According to PBE, LaYO3 (P3m1, #156) ((11-20) biaxial strain, ε = -1.2%) has a volume per atom of 15 Å³ per atom. At the revPBE level, zinc-blende Si0.5Sn0.5 (remark: doubtful: the gap is so narrow that the bands may be inverted) shows an electron band mass of 0.01 m_e. According to r2SCAN, Sc3NbN4 (Pm-3m, #221) has a ΔHf of -2.0 eV/atom. According to PBE, Ta2PbSiGe4 (P-42m) has a volume per atom of 27 Å³ per atom. According to PET-OMat-S (machine-learned potential), Sn5Se4Te (C2/m) has a ΔHf of -0.4 eV/atom. At the MACE-MPA-0 (machine-learned potential) level, AgMnP (P-62m, #189) (remark: without LO-TO splitting) shows a maximum zone-center phonon frequency (no LO-TO splitting) of 283 cm^-1. At the PET-OMat-S (machine-learned potential) level, La2Nb2O9 (C2/m, #12) shows a volume per atom of 15 Å³ per atom. According to PBEsol, RuW2NbO8 (Cmmm, #65) (+3% [001] uniaxial strain) (remark: doubtful) has an average DOS within approximately ±0.4 eV of the Fermi level of 0.333 states/eV per atom. According to PBEsol, ordered Ga0.5In0.5BN2 (P2/m, #10) has a wavenumber of the lowest-lying optical phonon at the Brillouin zone centre (negative if imaginary) of 113.2 cm^-1, a mean electronic dielectric constant ε∞ of 5.438 and a n∞ (orientational average) of 2.332. At the PBE level, low clinoenstatite MgSiO3 shows a ΔHf of -2.8 eV/atom. In the lab, it shows a formation enthalpy of -1548.9 kJ/mol (clinoenstatite, 298.15 K, HF solution calorimetry). According to PET-OMat-S (machine-learned potential), RbOs2O6 β-pyrochlore ((001) biaxial strain, ε = +1%) has a volume per atom of 15 Å³ per atom. Experimentally, unstrained RbOs2O6 (Fd-3m) has a volume of 14.37 Å³/atom (300 K, diffraction). At the SevenNet-l3i5 (machine-learned potential) level, Nb3Mo3PtAl (R3, #146) shows a bulk modulus of 206 GPa. At the GFN1-xTB (tight binding) level, SnGe6Si (Cm) (-1.5% biaxial strain in the (001) plane) shows a volume per atom of 25 Å³ per atom. At the PBE+D3(BJ) level, AgAlTe2 (Amm2, #38) (2 GPa) shows an average DOS within approximately ±0.2 eV of the Fermi level of 0.242 states/eV per atom and an average electron speed at the Fermi level of 8.896 10⁵ m/s. According to SevenNet-l3i5 (machine-learned potential), Mn3FeNi12 (P4/mmm) has a wavenumber of the lowest-lying optical phonon at the Brillouin zone centre (negative if imaginary) of 75.24 cm^-1. At the PBEsol level, K6NCl3 (Fm-3m) shows a ΔHf of -0.9 eV/atom.